## 33R-SiC [R3m, rhombohedral]
PBE results
a-axis lattice constant: 3.095 angstrom
c: 83.53 angstrom
ρ_calc: 3.171 g/cm3
mean nearest-neighbour (NN) spacing: 1.895 angstrom
observed: a = 3.073, c = 82.94 Å (33R); SiC (6H, P63mc): density = 3.211 g/cm³ (theoretical full density)

## ordered Sn₀.₅Ge₀.₅O [Cmc2₁, orthorhombic], under 4 GPa pressure
GLLB-SC results
computed band-gap energy: 2.28 eV

## indium gallium aluminum arsenide (InGa₃AlAs₅) [C2, monoclinic], C2 chemical order, 40% hetero-pairs
PBEsol results
formation enthalpy: -0.30 eV per atom

## ordered W₀.₃₇₅Mo₀.₆₂₅N [Cm, monoclinic], uniaxially strained by +1.5% along [001]
PBE results
density of states N(E) averaged over approximately EF ± 0.4 eV: 0.413 states/eV per atom
elastic strain energy: 3.598 meV per atom
uniaxial tensile stress (negative in compression): 8.479 GPa

## Co₃NiCu₃Ag intermetallic [P-6m2, hexagonal]
PET-OMat-S (machine-learned potential) results
remark: without LO-TO splitting
ω_max(Γ): 270 cm⁻¹

## orthorhombic Cu₃LaBa₂O₇, under biaxial strain of -1.6% in the (001) plane
r2SCAN results
computed band-gap energy: 0.00 eV

## titanium molybdenum platinum sulfide (TiMo₂PtS₈) [P3m1, trigonal], under biaxial strain of +2% in the (0001) plane
LDA results
computed band-gap energy: 0.00 eV

## RuNiAl₃ intermetallic [I4mm, tetragonal], under biaxial strain of -2% in the (110) plane
PBE results
a-axis lattice constant: 3.076 angstrom
c: 13.77 angstrom
ρ_calc: 6.141 g/cm3
mean nearest-neighbour (NN) spacing: 2.486 angstrom
smallest first-neighbour distance of ruthenium: 2.485 angstrom
largest Ru–ligand distance in the first coordination shell: 3.076 angstrom

## Sn₂Ge₂SSe₃ [Pm, monoclinic], under biaxial strain of -1.5% in the (001) plane
rVV10 results
computed lowest direct band-gap energy E_dir: 0.628 eV

## ZrSiC₂ [P3m1, trigonal], P3m1 chemical order, 38% hetero-pairs
PBE results
remark: doubtful: the gap is so narrow that the bands may be inverted
effective mass of electrons: 0.80 m_e

## CdI2-type PtSe₂
vdW-DF-cx results
average volume per atom: 20.8 A^3/atom
observed: volume = 20.18 Å³/atom (diffraction)

## GeMoN₂F₄ [Amm2, orthorhombic]
PW91 results
remark: doubtful: it includes the strain energy of another functional's geometry
formation enthalpy: -1.48 eV per atom

## ruthenium niobium vanadium nitride (Ru₂NbVN₄) [Cm, monoclinic], under biaxial strain of +1.2% in the (001) plane
PBE results
density of states N(E) averaged over approximately EF ± 0.2 eV: 0.543 states/eV per atom
elastic strain energy: 3.827 meV per atom
average of the two in-plane principal stresses (tension taken as positive): 5.114 GPa

## copper indium fluoride (CuInF₄) [C2/m, monoclinic], under biaxial strain of -1.6% in the (001) plane
PBEsol results
remark: without LO-TO splitting
ω_max(Γ): 455 cm⁻¹

## In₈SeSTe₆ [Cmm2, orthorhombic], uniaxially strained by +1% along [001]
PBE results
a-axis lattice constant: 7.123 angstrom
b-axis length: 12.05 angstrom
c: 12.22 angstrom
ρ_calc: 5.684 g/cm3
mean nearest-neighbour (NN) spacing: 2.933 angstrom
smallest first-neighbour distance of tellurium: 2.852 angstrom

## spinel Co₂CuS₄
r2SCAN results
density of states N(E) averaged over approximately EF ± 0.4 eV: 0.435 states/eV per atom